First-principles data

## cubic CsVN₂ (space group Fd3̄m)
r2SCAN+rVV10 results
computed band gap: 0.8 eV

## K2NiF4-type cesium tetrachlorocadmate
HSE results
computed band gap: 4.5 eV
observed: Cs2CdCl4 (Ruddlesden-Popper n=1, I4/mmm): optical gap 4.91 eV (nanostructure, 11 nm, diffuse reflectance UV-vis)

## tetragonal K₂Li₂TiSe₄ (space group I4̄2m)
HSEsol results
computed band gap: 3.2 eV

## orthorhombic BaCdThO₄ (space group Cmc2₁)
HSE results
computed band gap: 4.2 eV

## RbMn2PTe (space group I4mm)
GGA-PBEsol results
computed band gap: 0.1 eV

## Tl2GeTe3 (space group P21/c)
HSE results
computed band gap: 0.6 eV

## rhombohedral LiGa(CO₃)₂ (space group R3̄)
r²SCAN results
computed band gap: 4.6 eV

## Zn4TeS3 (space group I-42m)
DD-r2SCANH with spin-orbit coupling results
computed band gap: 3.0 eV

## tetragonal TaSCl₃ (space group P4̄2₁m)
HSE results
computed band gap: 3.3 eV

## monoclinic Y(OH)F₂·H₂O (space group C2/m)
r2SCAN+rVV10 results
computed band gap: 6.4 eV

## Bi2HgO2S2 (space group C2/m)
HSE results
computed band gap: 2.5 eV

## cubic HgIr₂O₄ (space group Fd3̄m)
HSE results
computed band gap: 0.7 eV

## cubic La₆MgZr₆F₄₄ (space group F4̄3m)
PBE0 results
computed band gap: 9.3 eV

## Cr2SiO6 (space group P42/mnm)
GGA-PBE results
computed band gap: 0.0 eV

## stannite Cu₂CdSiTe₄ (space group I4̄2m)
HSE results
computed band gap: 1.3 eV

## HfIrAs (space group P63mc)
r²SCAN results
computed band gap: 0.0 eV

## Sr4GeSb4 (space group P-43n)
HSE results
computed band gap: 0.7 eV

## trigonal Li₂MoN₂ (space group P3̄m1)
HSE results
computed band gap: 0.0 eV

## tetragonal Cr₄Re₂B₃ (space group I4/mcm)
r²SCAN results
computed band gap: 0.0 eV

## rhombohedral rubidium hexafluoroantimonate (space group R3̄)
HSE results
computed band gap: 7.7 eV

## trigonal TaWC (space group P3m1)
GGA-PBE results
computed band gap: 0.0 eV

## NaBa4TlBi4 (space group I222)
HSE results
computed band gap: 0.3 eV

## hexagonal iron(III) iodate (space group P6₃)
r²SCAN results
computed band gap: 2.1 eV
observed: optical gap 2.1 eV (taken as an indirect gap, at an unstated temperature, by optical absorption)

## KTlPb2S3 (space group P21/m)
HSE results
computed band gap: 1.5 eV

## Mg2ZrBr6 (space group R3m)
HSE results
computed band gap: 1.6 eV

## trigonal LuHfSbO₆ (space group P321)
r2SCANh results
computed band gap: 5.4 eV

## hexagonal Ti₃Al₄ (space group P6̄m2)
r²SCAN results
computed band gap: 0.0 eV

## cubic ScRuRhSb (space group F4̄3m)
r²SCAN results
computed band gap: 0.0 eV

## tetragonal BaOsIr₅P₂ (space group P4/mmm)
GGA-PBE results
computed band gap: 0.0 eV

## monoclinic TiVBr₂Cl₂ (space group P2/c)
r2SCAN+U+rVV10 results
computed band gap: 1.9 eV

## monoclinic V₂MoO₆F₄ (space group P2₁)
r2SCAN+rVV10 results
computed band gap: 0.0 eV

## 4H-zinc sulphide (space group P6₃mc)
r2SCANh results
computed band gap: 3.4 eV
observed: band gap 3.85 eV (4H)